Calculated properties

At the HSE06@PBE level, LaYLu2O6 (No. 6) shows a calculated lowest direct band-gap energy E_dir of 5.312 eV.
According to HSE06@PBE, antifluorite rubidium selenide (No. 225) (at 4 GPa) has a calculated lowest direct band-gap energy E_dir of 3.562 eV.
At the rSCAN level, TiCoBi (F-43m) (on the lattice of ZrCoBi) shows a calculated lowest direct band-gap energy E_dir of 1.453 eV.
At the HSE06@PBE level, SiC (P3m1) shows a calculated lowest direct band-gap energy E_dir of 3.935 eV. Experiment gives SiC (3C, F-43m) a smallest direct gap of 6.0 eV (298 K).
At the DFT-PBEsol level, LuAgNF (No. 160) shows a calculated lowest direct band-gap energy E_dir of 0.762 eV.
At the DFT-PBEsol level, Sn2GeSiO8 (No. 65) (+0.75% uniaxial strain along [010]) shows a calculated lowest direct band-gap energy E_dir of 1.355 eV.
At the GW (G0W0 from PBE) level, h-BN (P63/mmc) shows a calculated lowest direct band-gap energy E_dir of 4.928 eV. Experiment gives BN (hexagonal (h-BN), P63/mmc) a smallest direct gap of 6.4 eV (film, 300 K, photocurrent spectroscopy).
At the HSE06@PBE level, La3AgGeS7 (No. 173) (+2% biaxial strain in the (0001) plane, other dimensions held) shows a calculated lowest direct band-gap energy E_dir of 3.630 eV. Measurements on unstrained La3AgGeS7 (hexagonal, P63) find a band gap of 2.5 eV.
At the rSCAN level, YAlN2 (P4/mmm) shows a calculated lowest direct band-gap energy E_dir of 0.918 eV.
According to HSEsol, Sr2ZrTiO6 (P4/mmm) has a calculated lowest direct band-gap energy E_dir of 3.567 eV.
At the PBE0@PBE level, moschelite (mercurous iodide) shows a calculated lowest direct band-gap energy E_dir of 3.274 eV.
At the DFT-PBE level, Li2TaNbO6 (No. 146) shows a calculated lowest direct band-gap energy E_dir of 4.148 eV.
According to DFT-HSE06, GeSi2 (No. 156) (-2.4% biaxial strain in the (11-20) plane, other dimensions held) has a calculated lowest direct band-gap energy E_dir of 1.899 eV.
According to HSE06@PBE, Mo2SSeTe2 (No. 156) has a calculated lowest direct band-gap energy E_dir of 1.379 eV.
According to vdW-DF-cx, Li2H2OS (No. 6) has a calculated lowest direct band-gap energy E_dir of 3.524 eV.
At the HSE06@PBE level, PbSrHfSnO6 (No. 47) (at 3 GPa) shows a calculated lowest direct band-gap energy E_dir of 4.677 eV.